1. Tb3ONSe2 (C2/m): r2SCANh (remark: 4f levels left out) theoretical band-gap energy 3.03 eV
2. Ag2SnBr2F4 (I4/mmm): HSE06 theoretical band-gap energy 0.11 eV
3. RbAs (P212121): HSEsol theoretical band-gap energy 1.25 eV
4. RbTlNi3S4 (R3m): r2SCAN+rVV10 theoretical band-gap energy 1.06 eV
5. SbTeI (P3m1): HSE06 theoretical band-gap energy 1.22 eV [experimental value: SbTeI (phase not stated): optical gap = 1.25 eV (along c, E parallel to c)]
6. β-HfNBr (R-3m): HSE06 theoretical band-gap energy 2.82 eV
7. CsLiSi2 (I-42d): HSE06 theoretical band-gap energy 2.35 eV
8. B32 InLi: HSE06 theoretical band-gap energy 0.00 eV
9. Au2CaF12 (P-4m2): HSE06 theoretical band-gap energy 3.79 eV
10. CdTl2Se2 (Ibam): HSE06 theoretical band-gap energy 1.40 eV
11. NaHSO4·H2O (Cc): DD-r2SCANH theoretical band-gap energy 10.66 eV
12. Si2O7B2 (P-3): HSE06 theoretical band-gap energy 7.73 eV
13. Zn5BaP4 (R3m): HSE06 theoretical band-gap energy 0.26 eV
14. LiOCN (R3m): DD-r2SCANH theoretical band-gap energy 8.59 eV
15. Ba2SbH (P4/nmm): DD-r2SCANH with spin-orbit coupling theoretical band-gap energy 1.27 eV
16. SiP2ON4 (Pbam): r²SCAN theoretical band-gap energy 3.98 eV
17. Nb2CuAcO7 (Amm2): HSE06 theoretical band-gap energy 0.99 eV
18. In2AgLiTe4 (I-4): DD-r2SCANH with spin-orbit coupling theoretical band-gap energy 1.64 eV
19. TaRbSe3 (P63mc): HSE06 theoretical band-gap energy 0.25 eV
20. AgNa6Cl8 (I4/mmm): r²SCAN theoretical band-gap energy 0.54 eV
21. TaNbO5 (P-6m2): GGA-PBE theoretical band-gap energy 2.10 eV
22. orthorhombic Bi2Se3: HSE06 theoretical band-gap energy 1.53 eV [experimental value: Bi2Se3 (rhombohedral alpha, R-3m): band gap = 0.35 eV]
23. Ga2S3 (P21/c): HSE06 theoretical band-gap energy 3.47 eV [experimental value: Ga2S3 (α): optical gap = 3.42 eV (77 K)]
24. SnLi2S3 (C2/c): DD-RSH-CAM with spin-orbit coupling theoretical band-gap energy 2.80 eV [experimental value: band gap = 2.38 eV]
25. Ba2MgWN4 (I-4): HSE06 theoretical band-gap energy 3.16 eV
26. BAsO4 (C2221): HSE06 theoretical band-gap energy 6.48 eV
27. TaCsS3 (P63mc), start: r²SCAN: GW (G0W0 from r2SCAN) theoretical band-gap energy 1.50 eV
28. PtCs4O4 (C2/m): r2SCAN+rVV10 theoretical band-gap energy 0.32 eV
29. VCa2O4 (Pnma): r2SCAN+U theoretical band-gap energy 0.95 eV
30. ordered W0.5Mo0.5O3 (R3m): HSE06 theoretical band-gap energy 3.45 eV
31. WVB3 (Cmcm): GGA-PBE theoretical band-gap energy 0.00 eV
32. NbHf2O6Br (P1): HSE06 theoretical band-gap energy 2.12 eV